First-principles data

spinel trihafnium tetranitride
functional: B3PW91
computed smallest direct gap: 2.446 eV
experiment: Hf3N4 (I-43d): band gap = 1.8 eV (at an unstated temperature, by x-ray absorption and emission)

cubic dimagnesium germanide
functional: HISS
computed smallest direct gap: 2.070 eV
experiment: smallest direct gap = 1.6 eV (fluorite, Γ15 to Γ1 transition, from optical spectra)